Computed values

Within DFT (LDA), Cd2ZnCl6 (C2/m) is found to have a mean atomic volume of 21.7 Å³/atom.
Within HSE06@PBE, NaAgBr2 (P4/mmm) is found to have a calculated band gap of 2.26 eV.
hexagonal-diamond germanium (P63/mmc) ((0001) biaxial strain, ε = -2%) was studied in DFT-PBE, where its energy relative to the unstrained structure equals 9.767 meV per atom and its average in-plane stress (tensile positive) equals -3.341 GPa.
Within WC, Nb3Rh (Pm-3n) ((001) biaxial strain, ε = -0.8%) is found to have a N(E) within ~0.2 eV of E_F of 0.781 states/eV per atom.
KLaHf2Se6 (P4/mmm) was studied in DFT-PBEsol, where its mean atomic volume equals 27.0 Å³/atom.
In the lab, CsPbCl3 (Pm-3m) shows a volume of 35.22 Å³/atom (diffraction). Within DFT-PBEsol, cubic cesium lead trichloride (Pm-3m) is found to have a mean atomic volume of 35.2 Å³/atom.
A 2D form of Bi2InSbTe6 was studied in HSE03, where its calculated smallest direct gap equals 1.132 eV.
When unstrained NaCl (NaCl type, Fm-3m) is measured, the band gap is 8.5 eV. NaCl (table salt) (at the lattice parameters of AgCl) was studied in DFT-HSE06, where its calculated band gap equals 6.96 eV.
ScLuO3 (R-3c) was studied in DFT-r2SCAN (remark: without LO-TO splitting), where its ω_max(Γ) equals 628 1/cm.
Experimentally, RbHgF3 (Pm-3m) has a volume of 17.86 Å³/atom (diffraction). RbHgF3 (Pm-3m) was studied in DFT-PBE, where its mean atomic volume equals 19.8 Å³/atom.
Within rev-vdW-DF2, Hf2S2SeTe (P3m1) is found to have a N(E) within ~0.2 eV of E_F of 0.341 states/eV per atom.
Within DFT-PBEsol, YSc2In2N5 (Cmmm) (remark: doubtful: it includes the strain energy of another functional's geometry) is found to have a heat of formation of -1.06 eV/atom.